r²SCAN+rVV10 predicts that thiourea phase V (CH4N2S) has a formation energy per atom of -0.26 eV/atom. When it is measured, the formation enthalpy is -89.07 kJ/mol (compiled from the NIST WebBook).

r2SCAN meta-GGA gives GeLa2Si2 in Cmcm a lanthanum 5d occupation number per atom of 2.2, an EF-referenced center of mass of the occupied La 5d partial DOS of -2.31 eV, a lanthanum 4f occupation number per atom of 0.2, an EF-referenced center of mass of the occupied La 4f partial DOS of -1.68 eV, a germanium 4s occupation number per atom of 1.3 and an EF-referenced center of mass of the occupied Ge 4s partial DOS of -8.65 eV.

r2SCAN meta-GGA gives In2Ni9Tb in P4/mbm a mean atomic volume of 13.4 Å^3/atom.

r2SCAN meta-GGA predicts that Ge2Pd2Yb in I4/mmm has an elastic modulus c11 of 142 GPa, an elastic modulus c12 of 65.9 GPa, an elastic modulus c13 of 95.6 GPa, an elastic modulus c33 of 167 GPa, an elastic modulus c44 of 37.6 GPa and an elastic modulus c66 of 19.8 GPa.

r2SCAN meta-GGA predicts that Au9LaSn2 in R-3m has a N(EF) with SOC of 0.45 per eV per atom.

r2SCAN meta-GGA gives NOPTh2 in P3m1 a zz component of the P electric-field-gradient tensor in its principal axis system of 0.93 ×10²¹ V/m², an EFG asymmetry parameter η at the P site of 0.00, a zz component of the O electric-field-gradient tensor in its principal axis system of -1.13 ×10²¹ V/m², an EFG asymmetry parameter η at the O site of 0.00, a modulus of the oxygen nuclear quadrupole coupling e²Qq/h of 0.702 MHz and a maximum oxygen nuclear quadrupole resonance (NQR) frequency of 0.211 MHz.

r2SCAN meta-GGA predicts that Rh5Zr3 in Cmmm has a formation energy per atom of -0.86 eV/atom.

r2SCAN meta-GGA predicts that Na2AgNbS4 in I-42m has a r2SCAN gap without SOC of 1.63 eV.

r²SCAN+U predicts that BiFeO6Sb in P-3 has a shear elastic modulus of 74.5 GPa, a Young's modulus of 193 GPa, a Poisson's coefficient ν of 0.29, a calculated density of 7.13 g/cm3, an inverse volume compressibility of 153 GPa and a universal anisotropy of 0.47.

r2SCAN meta-GGA predicts that ZrMn3Pd12 in P4/mmm has a Zr 4d contribution to N(EF) in states per eV per Zr atom of 0.41, a Mn 3d contribution to N(EF) in states per eV per Mn atom of 0.19 and a Pd 4d contribution to N(EF) in states per eV per Pd atom of 0.60.

r2SCAN meta-GGA gives Fe2PdRh in P4/mmm a d(log moment)/d(log volume) of 0.31 and an inverse volume compressibility of 188 GPa.

r2SCAN meta-GGA predicts that Co3SiTi2 in P63/mmc has a shear elastic modulus of 98.6 GPa, a Young's modulus of 257 GPa, a Poisson's coefficient ν of 0.30, a calculated density of 6.90 g/cm3, an inverse volume compressibility of 214 GPa and a universal anisotropy of 0.95.